Calculations on HgGeSe<sub>2</sub> (space group P-6m2) with rVV10 yield a N(E) within ~0.2 eV of E<sub>F</sub> of 0.333 states/eV per atom.
With DFT (PBE), we obtain for Nb<sub>2</sub>CN (space group P4/nmm) (+1.5% uniaxial strain parallel to [001]) a N(E) within ~0.2 eV of E<sub>F</sub> of 0.437 states/eV per atom, an energy relative to the unstrained structure of 3.996 meV/atom and a uniaxial stress (+ tensile, − compressive) of 7.781 GPa.
Calculations on VMnNiSn intermetallic (space group F-43m) (under 16 GPa pressure) with PW91 (remark: doubtful) yield a N(E) within ~0.2 eV of E<sub>F</sub> of 1.239 states/eV per atom, a mean Fermi speed of 1.981 10⁵ m/s, a DOS spin polarization near E<sub>F</sub> of 0.76 % and a maximum local spin moment of 1.105 μ_B.
With DFT (PBEsol), we obtain for Cu<sub>4</sub>S<sub>2</sub>SeTe (space group P3m1) a N(E) within ~0.2 eV of E<sub>F</sub> of 0.698 states/eV per atom.
With DFT (PBE), we obtain for C15 NbCr<sub>2</sub> (-1% (111) biaxial strain) a N(E) within ~0.2 eV of E<sub>F</sub> of 1.095 states/eV per atom, an energy relative to the unstrained structure of 3.074 meV/atom and an average in-plane stress (σ<sub>xx</sub> + σ<sub>yy</sub>)/2 (tensile > 0) of -3.272 GPa.
With DFT (LDA), we obtain for costibite CoSbS (space group Pmn21) (at 5 GPa) (remark: doubtful) a N(E) within ~0.2 eV of E<sub>F</sub> of 0.169 states/eV per atom.
Calculations on 1T-TiSe2 (space group P-3m1) (at 1 GPa) with LDA (VWN) yield a N(E) within ~0.2 eV of E<sub>F</sub> of 0.330 states/eV per atom and a mean Fermi speed of 4.387 10⁵ m/s.
With DFT (LDA), we obtain for ScBN<sub>2</sub> (space group C2/m) (-2.4% (001) biaxial strain) a N(E) within ~0.2 eV of E<sub>F</sub> of 0.155 states/eV per atom.
With PBE+U, we obtain for the manganese zinc oxide MnZnO<sub>2</sub> (space group P3m1) (+3% (0001) biaxial strain) a N(E) within ~0.2 eV of E<sub>F</sub> of 0.035 states/eV per atom, a DOS spin polarization near E<sub>F</sub> of 75.12 % and a maximum local spin moment of 4.482 μ_B.
Calculations on Re<sub>2</sub>AgGa intermetallic (space group P4/mmm) (under 8 GPa pressure) with DFT (PBEsol) yield a N(E) within ~0.2 eV of E<sub>F</sub> of 0.798 states/eV per atom and a mean Fermi speed of 4.621 10⁵ m/s.
Calculations on PbBi (space group R-3m) with WC yield a N(E) within ~0.2 eV of E<sub>F</sub> of 0.559 states/eV per atom and a mean Fermi speed of 11.43 10⁵ m/s.
With revPBE, we obtain for TaNbFe<sub>4</sub>In<sub>2</sub> intermetallic (space group R-3m) ((0001) biaxial strain, ε<sub>∥</sub> = +2.4%, ε<sub>⊥</sub> = 0) (remark: doubtful) a N(E) within ~0.2 eV of E<sub>F</sub> of 0.271 states/eV per atom.
Calculations on Ru<sub>3</sub>Co<sub>2</sub>Al<sub>5</sub> intermetallic (space group P2/m) (+1.5% uniaxial strain parallel to [100]) with DFT (PBEsol) yield a N(E) within ~0.2 eV of E<sub>F</sub> of 0.635 states/eV per atom.
Calculations on the tantalum tungsten oxide TaWO<sub>5</sub> (space group Amm2) with DFT (r2SCAN) yield a N(E) within ~0.2 eV of E<sub>F</sub> of 0.414 states/eV per atom.
With DFT (PBEsol), we obtain for the iron nickel boride FeNiB<sub>8</sub> (space group C2/m) a N(E) within ~0.2 eV of E<sub>F</sub> of 0.457 states/eV per atom, a DOS spin polarization near E<sub>F</sub> of -20.38 % and a maximum local spin moment of 0.428 μ_B.
Calculations on TiWNi<sub>4</sub> intermetallic (space group C2/m) with DFT (PBEsol) yield a N(E) within ~0.2 eV of E<sub>F</sub> of 0.633 states/eV per atom.
With WC, we obtain for Fe<sub>3</sub>Co intermetallic (space group Imm2) (remark: doubtful) a N(E) within ~0.2 eV of E<sub>F</sub> of 1.398 states/eV per atom and a mean Fermi speed of 2.732 10⁵ m/s.
With PBE+SOC, we obtain for Pd (space group Fm-3m) a N(E) within ~0.2 eV of E<sub>F</sub> of 2.046 states/eV per atom and a mean Fermi speed of 2.897 10⁵ m/s.
Calculations on the ruthenium boride RuB<sub>2</sub> (space group Pmmn) (+2.4% (001) biaxial strain) with DFT (r2SCAN) yield a N(E) within ~0.2 eV of E<sub>F</sub> of 0.191 states/eV per atom, an energy relative to the unstrained structure of 19.20 meV/atom and an average in-plane stress (σ<sub>xx</sub> + σ<sub>yy</sub>)/2 (tensile > 0) of 13.69 GPa.
With DFT (PBEsol), we obtain for the zirconium titanium carbide ZrTiC (space group R3m) a N(E) within ~0.2 eV of E<sub>F</sub> of 0.562 states/eV per atom and a mean Fermi speed of 3.170 10⁵ m/s.
With DFT (PBEsol), we obtain for TaOS (space group Pmn2<sub>1</sub>) a N(E) within ~0.2 eV of E<sub>F</sub> of 0.525 states/eV per atom.
Calculations on Al (under 6 GPa pressure) with DFT (PBE) yield a N(E) within ~0.2 eV of E<sub>F</sub> of 0.367 states/eV per atom and a mean Fermi speed of 14.68 10⁵ m/s.
With LDA (VWN), we obtain for TaNbAsP (space group Imm2) a N(E) within ~0.2 eV of E<sub>F</sub> of 0.172 states/eV per atom and a mean Fermi speed of 3.214 10⁵ m/s.
Calculations on the zirconium tungsten titanium carbide ZrWTi<sub>2</sub>C<sub>4</sub> (space group R-3m) with DFT (r2SCAN) yield a N(E) within ~0.2 eV of E<sub>F</sub> of 0.244 states/eV per atom.
With DFT (LDA), we obtain for Ca<sub>2</sub>YCP (space group P4/mmm) a N(E) within ~0.2 eV of E<sub>F</sub> of 0.168 states/eV per atom.
Calculations on the platinum molybdenum selenide PtMoSe<sub>4</sub> (space group P2/m) with vdW-DF2 yield a N(E) within ~0.2 eV of E<sub>F</sub> of 0.708 states/eV per atom.
With DFT (PBE), we obtain for PtAu intermetallic (space group P-6m2) a N(E) within ~0.2 eV of E<sub>F</sub> of 0.528 states/eV per atom, a mean Fermi speed of 6.779 10⁵ m/s, a shear modulus (VRH average) of 46.57 GPa, an E<sub>VRH</sub> of 129.0 GPa, a relative energy E<sub>rel</sub> vs. the CuPt-type polymorph of 18.64 meV/atom and a polycrystalline Poisson's ratio ν (Hill average) of 0.385.
Calculations on the cesium cobalt chloride CsCoCl<sub>3</sub> (space group P6<sub>3</sub>/mmc) (nonmagnetic calculation) with AM05 yield a N(E) within ~0.2 eV of E<sub>F</sub> of 1.284 states/eV per atom.
With DFT (r2SCAN), we obtain for Ni a N(E) within ~0.2 eV of E<sub>F</sub> of 1.291 states/eV per atom, a mean Fermi speed of 3.420 10⁵ m/s, a DOS spin polarization near E<sub>F</sub> of -77.49 %, a shear modulus (VRH average) of 106.5 GPa, an E<sub>VRH</sub> of 274.5 GPa and an elastic stiffness coefficient c<sub>11</sub> of 307.7 GPa. In the lab, it shows a shear modulus of 76 GPa (fcc), a Young's modulus of 200 GPa (annealed) and a C11 of 261.2 GPa (0 K).
Calculations on the lead germanide PbGe<sub>3</sub> (space group P3m1) (at the lattice parameters of SnGe<sub>3</sub>) with revPBE+D3(BJ) yield a N(E) within ~0.2 eV of E<sub>F</sub> of 0.145 states/eV per atom.
Calculations on MgPt intermetallic (space group P2<sub>1</sub>3) (-0.5% (001) biaxial strain) with SCAN yield a N(E) within ~0.2 eV of E<sub>F</sub> of 0.387 states/eV per atom.
With DFT (LDA), we obtain for SbBN<sub>2</sub> (space group Pmmn) (at the lattice parameters of AlBN<sub>2</sub>) a N(E) within ~0.2 eV of E<sub>F</sub> of 0.137 states/eV per atom.